crystal & symmetry & case & method & calculated direct band gap [eV] & observed \\
\hline
(110)-oriented chalcopyrite cadmium germanium diarsenide surface & No. 122 & 4.2 Å film & HSE06+D3(BJ) & 1.585 & bulk CdGeAs2 (I-42d): band gap = 0.57 eV \\
Ge1 O4 Sn2 Zn1 & No. 6 & two-dimensional structure, 1 layer & HSE06@PBE & 3.287 & - \\